- ScV6Sn6 (space group P6/mmm): PBE maximum local spin moment 0.000 μB
- SrLaCrO4 (space group P212121): PBE+U maximum local spin moment 2.870 μB; vs lab value: SrLaCrO4 (tetragonal K2NiF4-type layered perovskite, I4/mmm): ordered moment 2.25 μB (single crystal, for Cr, 4 K, single-crystal neutron diffraction)
- CoFe2O4 (space group Fd-3m), biaxial ε∥ = +1.5%, (001) plane: PBE+U maximum local spin moment 4.212 μB
- LiCuVF6 (space group P321): PBE+U maximum local spin moment 1.750 μB
- hausmannite (Mn3O4), +2% biaxial strain in (100), no Poisson relaxation: HSE06 (remark: not the ground state) maximum local spin moment 4.045 μB; vs lab value: unstrained Mn3O4 (hausmannite, I41/amd): ordered moment 3.64 μB (for Mn, 4.7 K, octahedral B site)
- Mn3SeO6 (space group R3), lattice parameters set to Mn3TeO6 values: LAK maximum local spin moment 4.511 μB
- inverse Heusler Mn2CoAl: r2SCAN+rVV10 maximum local spin moment 3.576 μB
- Na2Mn6AgO12 (space group P-3): r2SCAN maximum local spin moment 3.480 μB
- murashkoite (FeP): r2SCAN maximum local spin moment 1.359 μB; vs lab value: ordered moment 0.41 μB (MnP type, for Fe, double-helix order)
- TiBr3, sheet, biaxially strained in plane by -1.5%: HSE06 maximum local spin moment 0.920 μB
- Co2Te3O9 (space group P6_3/m): r2SCAN maximum local spin moment 3.040 μB
- Li4Gd7Zn4Si10 (space group Cmmm): PBE+U maximum local spin moment 6.930 μB